Calculated properties

Q: What does GW (G0W0@PBEsol) give for Al₃InP₄ (P-43m, #215) (+1% (001) biaxial strain)?
A: The theoretical band gap is 2.1 eV.

Q: What does DFT (PBE) give for PtCu₄Al₂ (R3m, #160) (uniaxially strained by -0.8% along [0001])?
A: The density of states N(E) averaged over approximately E_F ± 0.2 eV is 0.330 states/eV per atom, the strain-induced change in total energy is 0.472 meV atom⁻¹ and the uniaxial normal stress (compression negative) is -1.556 GPa.

Task: estimate the GLLB-SC result for Ge₂NBr (Pmn2₁, #31) (at the lattice parameters of Ge₂NCl).
Answer: electron effective mass 0.30 mₑ

Q: What does vdW-DF-C09 give for AlNb₂AsS₄ (P-3m1, #164) (remark: doubtful)?
A: The density of states N(E) averaged over approximately E_F ± 0.2 eV is 0.179 states/eV per atom.

Q: What does r2SCAN meta-GGA give for Hf₂SnGeO₈ (Cmmm, #65) (+1.5% biaxial strain in (010), no Poisson relaxation)?
A: The avg. NN distance r_NN is 1.998 Å, the minimum first-shell distance around Hf is 2.079 Å and the maximum first-shell Hf–neighbour separation r_max is 2.092 Å.

Task: estimate the SevenNet-l3i5 (machine-learned potential) result for VTa₂Si₆ (Fmmm, #69).
Answer: G_H 78.41 GPa and Young's modulus (Voigt–Reuss–Hill average) 211.5 GPa

Task: estimate the DFT (PBE) result for HfNbNi6 (P-6m2).
Answer: density of states N(E) averaged over approximately E_F ± 0.2 eV 0.583 states/eV per atom

Q: What does DFT (PBE) give for rock-salt PbTe (Fm-3m) (+2% uniaxial strain along [001], other dimensions held)?
A: The avg. NN distance r_NN is 3.285 Å, the minimum first-shell distance around Te is 3.285 Å and the maximum first-shell Te–neighbour separation r_max is 3.350 Å.

Task: estimate the PET-OMAD-S (machine-learned potential) result for Ge₃Si₃N₈ (P-6, #174).
Answer: formation enthalpy -0.7 eV atom⁻¹

Q: What does DFT (PBEsol) give for CdHg₂Zn₃O₆ (Cm, #8)?
A: The a-axis lattice constant is 18.70 Å, the unit cell dimension b is 3.349 Å, the lattice parameter c is 5.416 Å, the mass density is 7.886 g/cc, the avg. NN distance r_NN is 2.038 Å and the lattice angle β of the conventional cell is 90.41 degrees.

Task: estimate the DFT (PBE) result for Ca2TiZrO6 (P4/mmm) (remark: doubtful).
Answer: harmonic average of the effective mass of holes over crystal directions 1.328 mₑ

Q: What does PBE+U give for Ca₂FeCoO₅ (Cc, #9)?
A: The formation enthalpy is -2.3 eV atom⁻¹.

Q: What does r2SCAN meta-GGA give for Ag₂InVF₇ (Imma, #74)?
A: The maximum local spin moment is 2.490 Bohr magnetons.

Task: estimate the DFT (PBE) result for zirconium monosilicide (Cmcm, #63).
Answer: mean atomic volume 21 Å³ per atom
In experiments on it, the volume is 17.49 Å³/atom (diffraction).

Q: What does DFT (PBE) give for α-yttrium (under 2 GPa)?
A: The mean atomic volume is 31 Å³ per atom.
When Y (P63/mmc) at ambient pressure is measured, the volume is 33.01 Å³/atom (diffraction).

Task: estimate the DFT-LDA result for BaIn₄Si₃ (P4/mmm, #123).
Answer: formation enthalpy -0.1 eV atom⁻¹

Q: What does DFT (PBEsol) give for LaNbO4 (I41/a)?
A: The a-axis lattice constant is 5.373 Å, the lattice parameter c is 11.51 Å, the mass density is 5.915 g/cc, the avg. NN distance r_NN is 1.970 Å, the minimum first-shell distance around La is 2.483 Å and the maximum first-shell La–neighbour separation r_max is 2.489 Å.
As measured, LaNbO4 (monoclinic, C2/c) has a density of 5.906 g/cm³ (powder, X-ray density, XRD unit cell).

Task: estimate the r2SCAN meta-GGA result for α-LiBi (under 2 GPa).
Answer: mean atomic volume 23 Å³ per atom

Task: estimate the DFT (PBE) result for HfZr₂SnO₈ (Amm2, #38) (remark: doubtful).
Answer: harmonic average of the effective mass of holes over crystal directions 1.587 mₑ

Task: estimate the DFT (PBE) result for TaNbO5 (Pmm2) (-3% uniaxial strain along [001], other dimensions held).
Answer: avg. NN distance r_NN 1.906 Å, minimum first-shell distance around Ta 1.902 Å and maximum first-shell Ta–neighbour separation r_max 2.222 Å

Q: What does PET-OMat-S (machine-learned potential) give for tetragonal BaTiO3 (P4mm) (+2% biaxial strain in the (001) plane) (remark: without LO-TO splitting)?
A: The highest-frequency Γ mode without LO–TO splitting is 539 cm^-1.
In experiments on unstrained BaTiO3 (P4mm), the highest zone-centre phonon is 515 cm⁻¹ (single crystal, Raman).

Task: estimate the DFT (PBEsol) result for AgAuS (Cmcm, #63).
Answer: bulk modulus B 40 GPa

Task: estimate the DFT (PBE) result for CaTaBiO6 (F-43m).
Answer: theoretical smallest valence-to-conduction band gap at the same k-point 1.205 eV

Q: What does optB88-vdW give for ScInN2 (R-3m) (remark: without LO-TO splitting)?
A: The highest-frequency Γ mode without LO–TO splitting is 572 cm^-1.

Task: estimate the PBE0@PBE result for lutetium orthoaluminate (Imma, #74) (shear strain of +1.5% between the [100] and [010] directions).
Answer: theoretical band gap 7.1 eV

Q: What does PBE+D3(BJ) give for Zn₂PCl (P3m1, #156) (-1.2% (0001) biaxial strain)?
A: The mean atomic volume is 22 Å³ per atom.

Q: What does DFT (PBE) give for BaClI (F-43m)?
A: The elastic stiffness c11 is 39.68 GPa, the elastic stiffness c12 is 13.78 GPa and the elastic stiffness c44 is -2.28 GPa.

Task: estimate the PBE+D3(BJ) result for vanadium trifluoride oxide (Pnc2, #30) (-0.75% (100) biaxial strain) (remark: doubtful).
Answer: electron effective mass 5.28 mₑ

Q: What does rev-vdW-DF2 give for BiGaSe2Te (P3m1) (at 1.5 GPa)?
A: The density of states N(E) averaged over approximately E_F ± 0.4 eV is 0.244 states/eV per atom.

Q: What does r2SCAN meta-GGA give for BaSnTi2O6 (Pmm2)?
A: The theoretical smallest valence-to-conduction band gap at the same k-point is 1.779 eV.

Task: estimate the PBE+D3(BJ) result for an ultrathin sheet of gallium monotelluride (remark: without LO-TO splitting).
Answer: highest-frequency Γ mode without LO–TO splitting 282 cm^-1

Q: What does PET-OMat-S (machine-learned potential) give for RuCoSi₄ (R-3m, #166) (under 6 GPa)?
A: The mean atomic volume is 14 Å³ per atom.